Calculated properties

rock-salt TiC in Fm-3m (+2% uniaxial strain along [001]) was studied in GGA-PBE (remark: without LO-TO splitting), where its highest zone-center phonon frequency equals 521 cm-1.

Ni1 Pd1 Pt1 Ru3 in Pmm2, #25 (-1% biaxial strain parallel to (001)) was studied in GGA-PBE, where its volume equals 13.8 Å³/atom.

Within SevenNet-0 (machine-learned potential), Sc2BiAlO6 in P-6m2 is found to have a formation energy of -2.58 eV/atom.

Within PBE+D3(BJ), Al1 As1 S2 Se2 in P-4, #81 (under uniaxial strain of -1% in the [110] direction) is found to have a volume of 26.0 Å³/atom.

Within GGA-PBEsol, Co4 Hf5 Ni1 in P4/mmm, #123 (+2% biaxial strain parallel to (001)) is found to have a net magnetic moment of 0.00 μB/atom.

Within GGA-PBEsol, Cu2PtNi in R3m is found to have a volume of 12.3 Å³/atom.

kesterite-type Cu2ZnGeSe4 ((001) plane strained biaxially by -2.25%, remaining dimensions unchanged) was studied in GGA-PBEsol, where its mean distance to the nearest neighbour equals 2.356 Å, its shortest distance from Se to its first shell of neighbours equals 2.341 Å and its longest distance from Se to its first shell of neighbours equals 2.401 Å.

Lu in P63/mmc, #194 was studied in r²SCAN, where its lowest optical phonon at the zone centre (negative if imaginary) equals 67.80 cm⁻¹.

Within PET-MAD-S 1.6 (machine-learned potential), Al1 F1 H2 in P4/mmm, #123 (keeping the GaH2F lattice) is found to have a lowest optical phonon at the zone centre (negative if imaginary) of 55.62 cm⁻¹.

Co4B3 in C2/c was studied in GGA-PBE, where its density of states within about 0.4 eV of the Fermi level equals 0.898 states/eV per atom, its spin polarisation near the Fermi level equals -29.48 % and its largest spin moment on one atom equals 0.382 μB.

C2 Cs1 Lu1 O6 in C2/c, #15 was studied in MS2 (remark: doubtful), where its hole mass (harmonic mean over directions) equals 2.709 m_e.

Within DFT-LDA, Cd1 O2 Sn1 in P4mm, #99 (keeping the PbSnO2 lattice) is found to have a calculated band gap of 0.56 eV.

TlNbSe2Te2 in P-6m2 was studied in rev-vdW-DF2, where its formation energy equals -0.10 eV/atom.

Within GGA-PBE, a 2D sheet of Ge1 P1 Te2 Ti1 is found to have a calculated band gap of 0.00 eV.

Within GGA-PBEsol, Al2 Ga1 In4 P7 in R3m, #160 (P = 2 GPa) is found to have a volume of 22.6 Å³/atom.

Ga5AlSb6 in P31m was studied in GGA-PBEsol, where its density equals 5.364 g/cm³, its mean distance to the nearest neighbour equals 2.642 Å, its lattice constant a equals 7.462 Å, its lattice constant c equals 7.102 Å and its mean distance from the Sb site to its 4 nearest neighbours equals 2.647 Å.

Within PW91, Ru4 Ta1 Ti2 W1 in P4/mmm, #123 is found to have a density of states within about 0.2 eV of the Fermi level of 1.250 states/eV per atom.

Within GGA-PBE, Ag1 Pb1 in Pm-3m, #221 is found to have a lattice constant a of 3.657 Å, a density of 10.70 g/cm³ and a mean distance to the nearest neighbour of 3.167 Å.

In the lab, TaV2 (Fd-3m) shows a volume of 15.29 Å³/atom (diffraction). Within GGA-PBEsol, C15 TaV2 in Fd-3m, #227 is found to have a volume of 14.6 Å³/atom.

Ag1 F5 Mn1 in Immm, #71 was studied in r²SCAN, where its largest spin moment on one atom equals 3.330 μB.

In the lab, CdCr2S4 (Fd-3m) shows a volume of 19.05 Å³/atom (diffraction). spinel CdCr2S4 in Fd-3m was studied in r²SCAN, where its volume equals 19.4 Å³/atom.

Cu4 Sc1 Y3 in Im-3m, #229 was studied in GGA-PBEsol, where its density of states within about 0.2 eV of the Fermi level equals 0.642 states/eV per atom.

In the lab, ZnO (P63mc) shows a Young's modulus of 127 GPa (ceramic, 298 K, extrapolated to zero porosity). In the lab, ZnO (zincite, P63mc) shows a shear modulus of 46.3 GPa (298 K, isotropic average, constant electric field). B3 ZnO was studied in PBEsol+U, where its shear modulus (Hill average) equals 51.70 GPa, its Young's modulus (Hill average) equals 139.3 GPa, its elastic constant C11 equals 184.7 GPa, its elastic constant C12 equals 135.6 GPa and its elastic constant C44 equals 84.63 GPa.

When GaP (wurtzite, P63mc) is measured, the band gap is 2.13 eV (nanostructure, 4 K). wurtzite GaP was studied in PBE0@PBE, where its calculated smallest direct gap equals 2.952 eV.

Cd1 Hg2 S5 Zn2 in Imm2, #44 (+1.5% biaxial strain parallel to (010)) was studied in r²SCAN, where its hole mass (harmonic mean over directions) equals 0.282 m_e, its energy relative to the unstrained cell equals 2.985 meV/atom and its mean in-plane stress, positive in tension equals 1.443 GPa.

Within GGA-PBE, O4 Ti1 Zr1 in I-4m2, #119 (+3% [001] uniaxial strain, lateral dimensions fixed) (remark: doubtful) is found to have a mean electron effective mass of 0.86 m_e.

Ba2 Mn1 Sb4 V1 in I-4m2, #119 (+3% biaxial strain parallel to (001)) was studied in GGA-PBEsol (remark: not the ground state), where its net magnetic moment equals 0.62 μB/atom.

As1 In2 P1 in P-4m2, #115 was studied in GGA-PBE, where its volume equals 28.0 Å³/atom.

Within HSE06@PBE, Br6 Cs5 Rb1 in P-3m1, #164 (keeping the Cs5RbCl6 lattice) is found to have a calculated band gap of 5.87 eV.

B8 Re3 W1 in Imm2, #44 (+1.2% biaxial strain parallel to (001)) was studied in PET-OMAD-S (machine-learned potential), where its volume equals 9.2 Å³/atom.

Within AM05, CrTaN2 in Cm (remark: not the ground state) is found to have a net magnetic moment of 0.43 μB/atom.

Within r²SCAN, Cu2 Ga1 O8 Sc3 in R-3m, #166 (+3% biaxial strain parallel to (11-20)) is found to have a net magnetic moment of 0.14 μB/atom.